Calculated properties

Q: What does PBEsol give for Hg4SnSe3Te2 (R3m)?
A: The average volume per atom is 25.1 Å^3/atom.

Q: What does evGW0@r2SCAN give for MgZn$_{3}$Te$_{4}$ (P-43m) (biaxial ε$_{∥}$ = -1.5%, (110) plane)?
A: The calculated lowest direct bandgap is 2.688 eV.
Experimentally, unstrained MgZn3Te4 (alloy, F-43m) has a band gap of 2.4 eV (UV-vis-NIR transmittance).